We ran PBEsol+DMFT on ordered Mo1.5W1.5Ge (space group R32) ((1,1) superlattice) and found that its maximum long-time d-shell magnetic moment in the paramagnetic phase is 0.000 μ_B, its instantaneous d-shell moment (maximum over sites) is 1.728 μ_B and its quasiparticle mass enhancement is 1.051.
When ZrSnO4 (space group Cmmm) ((1,1) superlattice) is calculated with SCAN, the mean atomic volume is 12.5 Å³ per atom.
When TiV3 (space group P4/nmm) is calculated with HISS (remark: doubtful: it relaxed to a cell whose proportions differ from the given one's by over 8%), the theoretical bandgap is 0.00 eV.
We ran r2SCAN on ZrHfCrSe (space group Pmma) (2 + 2 superlattice) and found that its mean interatomic distance between chromium and its 10 nearest neighbouring atoms is 2.945 Å.
When AsPTe2S4 (space group P1) (1 + 1 superlattice) is calculated with PBEsol, the effective mass of electrons is 0.32 mₑ.
We ran r2SCAN on CoPt3Al2 (space group Cm) (remark: doubtful: it includes the strain energy of another functional's geometry) and found that its heat of formation is -0.63 eV per atom.
When Ti2Sb (space group P6_3/mmc) is calculated with AM05, the electronic DOS in a window of about ±0.4 eV centered on the Fermi energy is 1.154 states/eV per atom.
We ran r2SCAN on delta′-NbN (space group P6_3/mmc) and found that its electronic DOS in a window of about ±0.4 eV centered on the Fermi energy is 0.193 states/eV per atom.
When cubic antiperovskite Sr3SiO (space group Pm-3m) is calculated with r2SCAN, the heat of formation is -1.48 eV per atom.
When CrRu3Zn2 (space group P4/mmm) is calculated with PBEsol+DMFT, the maximum long-time d-shell magnetic moment in the paramagnetic phase is 0.613 μ_B, the instantaneous d-shell moment (maximum over sites) is 2.065 μ_B and the quasiparticle mass enhancement is 1.382.
When ZrNbGa (space group P4/nmm) is calculated with PBEsol+SOC, the electronic DOS in a window of about ±0.4 eV centered on the Fermi energy is 0.830 states/eV per atom.
When Mo2FeCoIr4 (space group Pmmm) ((2,2) superlattice) is calculated with r2SCAN, the electronic DOS in a window of about ±0.4 eV centered on the Fermi energy is 0.808 states/eV per atom.
We ran SG4 on Nb2NiRu (space group Pmma) ((2,2) superlattice) and found that its theoretical bandgap is 0.00 eV.
When Ti4Ni3Pt3 (space group C2/m) ((2,2) superlattice) is calculated with PBEsol, the theoretical bandgap is 0.00 eV.
When SnBiTe3 (space group P2_1/m) is calculated with r2SCAN+rVV10, the electronic DOS in a window of about ±0.4 eV centered on the Fermi energy is 0.423 states/eV per atom.
We ran PBEsol on ordered Cs0.5K0.5BaSb (space group P-3m1) ((1,1) superlattice) and found that its Debye temperature Θ_D from the average sound velocity is 170.6 K.
When Ca2SnPbAsP (space group Pm) ((2,2) superlattice) is calculated with PET-OMAD-S (machine-learned potential), the mean atomic volume is 26.6 Å³ per atom.
When CrFeNi8 (space group P4/n) ((2,2) superlattice) is calculated with MEAM (force field), the mean atomic volume is 11.1 Å³ per atom.
When ZrMoMgC (space group P63mc) is calculated with OFR2 (remark: doubtful: it includes the strain energy of another functional's geometry), the heat of formation is -0.27 eV per atom.
We ran LDA on CdZn5Se6 (space group R3) (remark: doubtful: it includes the strain energy of another functional's geometry) and found that its heat of formation is -0.62 eV per atom.
We ran PBEsol+DMFT on ordered Zr0.5Ti0.5Si2 (space group Amm2) ((1,1) superlattice) and found that its theoretical bandgap is 0.00 eV.
We ran LDA on CuAu-ordered CuInS2 (space group P-4m2) and found that its mean atomic volume is 20.3 Å³ per atom. As measured, CuInS2 (I-42d) has a volume of 21.22 Å³/atom (diffraction).
When CuCNSe (space group R3m) is calculated with r2SCAN, the mean atomic volume is 19.5 Å³ per atom.
When SnPbSb2O4ICl (space group Cm) ((2,2) superlattice) is calculated with LDA (remark: doubtful: it includes the strain energy of another functional's geometry), the heat of formation is -1.28 eV per atom.
We ran PBEsol on TiGaRuIr (space group R-3m) ((2,2) superlattice) and found that its directionally averaged hole effective mass (harmonic mean) is 0.325 mₑ, its G_Hill is 120.7 GPa, its polycrystalline Young's modulus (Hill) is 310.6 GPa, its ν_H is 0.287, its longitudinal sound velocity v_l (polycrystalline) is 5.739 km s⁻¹ and its speed of sound (shear waves, polycrystal) is 3.135 km s⁻¹.
We ran SevenNet-0 (machine-learned potential) on ordered PbSe0.5S0.5 (space group R-3m) ((2,2) superlattice) and found that its mean atomic volume is 28.6 Å³ per atom.
We ran PBEsol on Cs2LuScTe4 (space group R-3m) ((1,1) superlattice) and found that its mean atomic volume is 35.5 Å³ per atom.
We ran HSE06+BSE on KNaPo (space group P4/nmm) and found that its median optical transition energy E_med is 3.670 eV.
We ran HSE06 on ordered TiZn0.5Cd0.5Mg2 (space group P4/mmm) ((1,1) superlattice) (remark: not the ground state) and found that its DOS spin polarization near E_F is -40.83 % and its largest atomic spin magnetic moment is 1.702 μ_B.
We ran MACE-MPA-0 (machine-learned potential) on SnPbBiSbO4Cl2 (space group Amm2) (1 + 1 superlattice) and found that its G_Hill is 15.33 GPa, its polycrystalline Young's modulus (Hill) is 40.26 GPa, its highest Γ-point phonon frequency of the simulation cell is 525.6 cm⁻¹, its ν_H is 0.313, its longitudinal sound velocity v_l (polycrystalline) is 2.921 km s⁻¹ and its speed of sound (shear waves, polycrystal) is 1.524 km s⁻¹.
When VCrB2 (space group C2/m) ((4,4) superlattice) is calculated with BEEF-vdW, the electronic DOS in a window of about ±0.4 eV centered on the Fermi energy is 0.537 states/eV per atom.
We ran r2SCAN on TaMoCoRh (space group Pmmm) and found that its density ρ is 12.84 g cm⁻³, its mean distance to the closest neighbouring atom is 2.694 Å, its unit-cell edge length a is 3.808 Å, its unit-cell parameter b is 3.812 Å, its cell parameter along the c axis is 3.908 Å and its mean interatomic distance between cobalt and its 12 nearest neighbouring atoms is 2.717 Å.